Na2ScF5 [Immm], at 6 GPa by RS-DDH+SOC => calculated smallest direct gap 11.69 eV
Sr<sub>3</sub>SeO<sub>6</sub> [#148], fixed Ba<sub>3</sub>SeO<sub>6</sub> cell by HSE => calculated smallest direct gap 3.876 eV
ordered Mg<sub>0.4</sub>Hg<sub>0.2</sub>Zn<sub>0.4</sub>Se [#160], ε_[11-20] = +3%, uniaxial by HSE => volume 25.9 Å³ per atom
Cd<sub>3</sub>AlB<sub>8</sub> [#191] by LDA => density of states within about 0.4 eV of the Fermi level 0.186 states/eV per atom
ordered Sn<sub>0.5</sub>Ge<sub>0.25</sub>Si<sub>0.25</sub> [#156] by PET-OMAD-S (machine-learned potential) => formation energy 0.16 eV per atom
rutile IrO<sub>2</sub> by optB88-vdW (remark: doubtful: the result may have an error that comes from the set-up or the analysis; without LO-TO splitting) => highest zone-center phonon 729 cm⁻¹; vs observed: highest zone-centre phonon = 752 cm⁻¹ (rutile, Raman scattering)
Ti2TaW5 [C2/m], +3% biaxial strain in the (001) plane by PET-OMAD-S (machine-learned potential) => energy relative to the unstrained cell 23.50 meV/atom, mean in-plane stress, positive in tension 7.953 GPa
Y<sub>3</sub>CoZn<sub>2</sub> [#123] by PBEsol+SOC => calculated band gap 0.00 eV
rhombohedral perovskite LaGaO<sub>3</sub>, ε_[1-100] = +2.4%, uniaxial by HSE => calculated band gap 5.30 eV; vs observed: unstrained LaGaO3 (orthorhombic perovskite, Pnma): band gap = 4.4 eV
AgAlO<sub>2</sub> [#194], +1.5% biaxial strain in (11-20), no Poisson relaxation by r²SCAN => static dielectric constant 10.2
Mg<sub>2</sub>AsN<sub>3</sub> [#36] by r²SCAN (remark: without LO-TO splitting) => highest zone-center phonon 838 cm⁻¹
SrPdH<sub>6</sub> [#166] by r²SCAN => volume 10.4 Å³ per atom
K2AgAuH6 [I4/mmm] by r²SCAN => volume 14.3 Å³ per atom
ordered Mg<sub>0.5</sub>Zn<sub>0.5</sub>PbAs<sub>2</sub> [#82], ε_[100] = -1.2%, uniaxial by HSE => volume 27.7 Å³ per atom
Pb5STe4 [R3m] by HSE => calculated band gap 1.02 eV
WMoRhPt [#47] by MACE-MPA-0 (machine-learned potential) => shear modulus (Hill average) 159.4 GPa, Young's modulus (Hill average) 405.5 GPa, Poisson's ratio (Hill average) 0.272, longitudinal speed of sound in a polycrystal 5.675 km/s, transverse speed of sound in a polycrystal 3.177 km/s, elastic Debye temperature 425.1 K